Computed values

Pt2NiRu3 in No. 160
functional: r2SCAN+rVV10
V/N: 16.1 Å³ per atom

RuAgCu2 in No. 10, +1.2% biaxial strain in the (001) plane
functional: r2SCAN
V/N: 13.8 Å³ per atom

Ag2Li2RhO4 in No. 12
functional: SevenNet-l3i5 (machine-learned potential)
V/N: 11.9 Å³ per atom

Nb5WC3N3 in No. 156, -2.25% biaxial strain in the (10-10) plane
functional: r2SCAN
V/N: 10.7 Å³ per atom

Mg2YTaO6 in No. 146
functional: HSE06
V/N: 11.6 Å³ per atom

C15 ZrCo2 in Fd-3m, +1% biaxial strain in the (001) plane
functional: HSE12
V/N: 13.3 Å³ per atom
experiment: unstrained ZrCo2 (Fd-3m): volume 13.89 Å³/atom (diffraction)

MnFe8Ni3 in Pmmm, at 7.5 GPa
functional: r2SCAN
V/N: 11.3 Å³ per atom

Nb3VO8 in No. 47, -1.6% uniaxial strain along [100]
functional: r2SCAN
V/N: 11.5 Å³ per atom